Within PBE+D3, tetragonal BaC2 (I4/mmm) is found to have a volume of 22.7 Å³ per atom. HoPt3 (Pm-3m) was studied in MS2, where its volume equals 16.5 Å³ per atom. As measured, it has a volume of 16.78 Å³/atom (diffraction).